Calculated properties

[r2SCAN+rVV10] Nb, (001) film, about 12 Å thick: calculated band gap = 0.00 eV
[PBEsol] ordered Zr0.5Ti0.5O2 (110) [#12], film thickness 7.4 Å: calculated band gap = 3.29 eV; vs experimental value: bulk Zr0.5Ti0.5O2 (alloy, Pbcn): band gap = 3.65 eV (diffuse reflectance at room temperature)